Calculated properties

Crystal; Symmetry; Case; Method; Result; measured
Al4 Lu1 Ni2 Sc1; Amm2; 1/1 SL; SevenNet-l3i5 (machine-learned potential); "G_VRH 37.36 GPa; E_Hill 99.49 GPa; highest Γ-point phonon frequency of the simulation cell 357.7 1/cm; Poisson's ratio (Hill) 0.332; polycrystalline longitudinal sound velocity 5.143 km/s; S-wave velocity of the polycrystalline material 2.582 km/s"; -
wurtzite MgS; P63mc; -; AFQMC; cohesion energy 4.001 eV/atom; MgS (Fm-3m): cohesive energy 4.04 eV per atom (with the zero-point energy taken out)
Fe1 Hf4 Ir2 Mn1; P4/nmm; 2/2 SL; DFT-PBEsol; volume 16.1 Å³/atom; -
As1 Bi1 Cs3 K2 Rb1; P3m1; 2/2 SL; DFT-r2SCAN; formation energy from the elements -0.47 eV/atom; -